Computed values

formula; symmetry; case; experimental value; functional; remark; result
SnClI; Pnma, no. 62; -; -; LAK; -; calculated band gap 2.92 eV
Mn2Co3NiAu2N; Fmm2, no. 42; biaxially strained by -2.25% in the (001) plane; -; HSEsol; -; calculated band gap 0.00 eV
Ru4ZnGa5; P4/mmm, no. 123; -; -; DFT-PBEsol; -; lowest optical phonon at the zone centre (negative if imaginary) 47.96 cm⁻¹
AuZn2Ge; P4/mmm, no. 123; -; -; DFT (r2SCAN); -; "density of states within about 0.2 eV of the Fermi level 0.314 states/eV per atom; mean Fermi velocity 10.45 10⁵ m/s"
Ba2Au2STeF2; P4mm, no. 99; -; -; hybrid DFT (HSE06); doubtful: two programs disagree under PBEsol; lattice constant c 9.409 Å
Au3AgIn3Sb2; I-4m2; -2% biaxial strain in the (110) plane; -; MGGAC; -; density of states within about 0.2 eV of the Fermi level 0.269 states/eV per atom
yttrium tantalate (YTaO4); Cmc21, no. 36; under uniaxial strain of +3% in the [001] direction; unstrained YTaO4 (P2/c): volume 12.25 Å³/atom (diffraction); PET-MAD-S 1.6+D3(BJ) (machine-learned potential); -; volume 13.0 Å³ per atom
magnesium orthotitanate (Mg2TiO4); Imma, no. 74; -; -; hybrid DFT (HSE06); -; calculated smallest direct gap 5.200 eV
Zn2SnSiO6; R3, no. 146; constrained to the Zn2SnGeO6 lattice; -; vdW-DF; doubtful; hole mass (harmonic mean over directions) 4.591 m_e
TiMo4Al; C2/m, no. 12; under uniaxial strain of +0.75% in the [001] direction; -; PET-OMat-S (machine-learned potential); -; volume 15.8 Å³ per atom
In6S2Te7; C2/m, no. 12; -; -; SG4; -; density of states within about 0.4 eV of the Fermi level 0.383 states/eV per atom
Zn5HgSiO8; Immm, no. 71; -; -; DFT (r2SCAN); -; "density 6.993 g/cm³; mean distance to the nearest neighbour 1.986 Å; lattice constant a 5.958 Å; lattice constant b 6.264 Å; lattice constant c 8.698 Å; mean distance from the Hg site to its 6 nearest neighbours 2.303 Å"
NaCd2InS4; Cm, no. 8; -; -; hybrid DFT (HSE06); -; "onset of strong absorption (10 per μm) 3.688 eV; reflectance at 589 nm 15.84 %; refractive index at 589 nm 2.322; extinction coefficient at 589 nm 0.001; refractive index at 193 nm 2.313; extinction coefficient at 193 nm 1.167"
SrCu2S2; I4/mmm, no. 139; -; -; DFT (r2SCAN); -; bulk modulus 77 GPa
Pb2Cd6S7Se; P3m1, no. 156; -; -; DFT (r2SCAN); -; "reflectance at 589 nm 23.57 %; refractive index at 589 nm 2.872; extinction coefficient at 589 nm 0.201; refractive index at 193 nm 1.777; extinction coefficient at 193 nm 1.652"
NbWPt6; P4/mmm, no. 123; -; -; MACE-MPA-0 (machine-learned potential); -; bulk modulus 257 GPa
LaAlP2O6; R-3m, no. 166; at 15 GPa; -; hybrid DFT (HSE06); doubtful; hole mass (harmonic mean over directions) 1.642 m_e
indium tantalate (InTaO4); Cmcm, no. 63; biaxially strained by -0.8% in the (001) plane; -; optB88-vdW; -; "hole mass (harmonic mean over directions) 1.557 m_e; energy relative to the unstrained cell 0.854 meV/atom; mean in-plane stress, positive in tension -1.149 GPa"
C4H10Se; P1, no. 1; biaxially strained by +0.5% in the (010) plane; -; DFT (LDA); -; hole mass (harmonic mean over directions) 3.631 m_e
SrCaMg2Zn2Ge4; C222, no. 21; under uniaxial strain of +2% in the [001] direction; -; DFT (r2SCAN); -; "longest distance from Ca to its first shell of neighbours 3.526 Å; mean transverse strain -0.548 %"
Na3Mn2BiO6; C2, no. 5; +2.25% biaxial (001) strain at constant perpendicular cell length; -; DD-r2SCANH; -; calculated band gap 2.57 eV
Ga2B3N5; Cm; -; -; PET-MAD-S 1.6 (machine-learned potential); -; elastic Debye temperature 1045 K
Ru2IrO6; P-3m1; +1.6% biaxial strain in the (0001) plane; -; PBEsol+DMFT; -; "largest lasting moment of a d shell in the paramagnet 0.094 μB; largest instantaneous moment of a d shell 1.283 μB; mass enhancement of the quasiparticles 1.108"
FeBi2F8; C2/m, no. 12; +1.5% biaxial (001) strain at constant perpendicular cell length; -; r2SCAN+rVV10; -; net magnetic moment 0.36 μB per atom